{"formula": "alpha′-NaV2O5", "lab value": "electronic permittivity = 4.9 (single crystal, along a, 300 K, oscillator fit to infrared reflectivity)", "xc": "revPBE+D3", "clamped-ion dielectric permittivity ε(∞)": 7.39}
{"formula": "stibnite-type bismuth sulfide", "lab value": "electronic permittivity = 10.9 (orthorhombic)", "xc": "LDA", "clamped-ion dielectric permittivity ε(∞)": 16.5}
{"formula": "Be3Al2Si6O18 beryl", "xc": "revPBE+D3", "clamped-ion dielectric permittivity ε(∞)": 2.52}
{"formula": "BiMg2VO6", "sg": "Pnma", "xc": "revPBE", "clamped-ion dielectric permittivity ε(∞)": 3.85}
{"formula": "spinel cobalt chromite", "xc": "PBE0", "clamped-ion dielectric permittivity ε(∞)": 4.66}
{"formula": "scheelite-type europium(II) tungstate", "lab value": "electronic permittivity = 3.24 (scheelite type)", "xc": "RPBE", "clamped-ion dielectric permittivity ε(∞)": 7.72}
{"formula": "olivine lithium magnesium phosphate", "xc": "B3LYP", "clamped-ion dielectric permittivity ε(∞)": 2.51}
{"formula": "cubic europium(II) fluoride", "lab value": "electronic permittivity = 2.42 (fluorite, 80 K)", "xc": "B3LYP", "clamped-ion dielectric permittivity ε(∞)": 2.40}
{"formula": "K2Mo2O7", "sg": "P-1", "xc": "PBE0", "clamped-ion dielectric permittivity ε(∞)": 2.90}
{"formula": "Ruddlesden-Popper Sr2TiO4", "sg": "I4/mmm", "case": "on the r2SCAN+D4 structure", "lab value": "electronic permittivity = 4.5 (powder, infrared reflectivity fit)", "xc": "r²SCAN", "clamped-ion dielectric permittivity ε(∞)": 4.55}
{"formula": "BaSO4", "sg": "Pnma", "xc": "revPBE", "clamped-ion dielectric permittivity ε(∞)": 2.73}
{"formula": "bismuth tantalate", "sg": "Pnna", "xc": "GGA-PBEsol", "clamped-ion dielectric permittivity ε(∞)": 5.98}